First-principles data

[HSE06@PBE] tetragonal NaBiHf2O6 [I-42m, No. 121]: calculated lowest direct bandgap = 3.673 eV
[r2SCAN] triclinic In2Ga3AsN4 [P1, No. 1], +2.4% uniaxial strain along [001]: calculated lowest direct bandgap = 0.589 eV
[HSE06] cubic TiSiO4 (titanium orthosilicate) [F-43m, No. 216], at 1.5 GPa: calculated lowest direct bandgap = 6.242 eV
[LDA] PbCd3Se4 [Cm], -1.2% biaxial strain in the (100) plane: calculated lowest direct bandgap = 1.393 eV
[B3PW91] wurtzite lithium bromide [P63mc, No. 186], -1.5% uniaxial strain along [1-100]: calculated lowest direct bandgap = 6.633 eV [observed: unstrained LiBr (rock salt, Fm-3m): band gap = 7.6 eV (mostly low-temperature values)]
[rSCAN] monoclinic Al2SiO5 [C2/c, No. 15]: calculated lowest direct bandgap = 6.857 eV [observed: Al2SiO5 (Pnma): band gap = 9.1 eV (single crystal, XPS valence edge plus core-level electron energy loss onset)]
[mBJ] SbPbPO6 [P312]: calculated lowest direct bandgap = 4.111 eV
[PBE0@PBE] InSe, sheet: calculated lowest direct bandgap = 2.837 eV
[HSE06@PBE] hexagonal caesium magnesium chloride, -3.6% biaxial strain in the (0001) plane: calculated lowest direct bandgap = 6.646 eV [observed: unstrained CsMgCl3 (P63/mmc): band gap = 8.5 eV]
[HSE06] V2O5, sheet, +3% uniaxial strain along a shortest lattice vector: calculated lowest direct bandgap = 3.930 eV
[HSE06@PBE] cubic Cs2SeBr6 (cesium hexabromoselenate(IV)) [Fm-3m, No. 225], -1% biaxial strain in the (001) plane: calculated lowest direct bandgap = 2.845 eV
[vdW-DF2] SnS (stannous sulfide), 2D slab: calculated lowest direct bandgap = 1.567 eV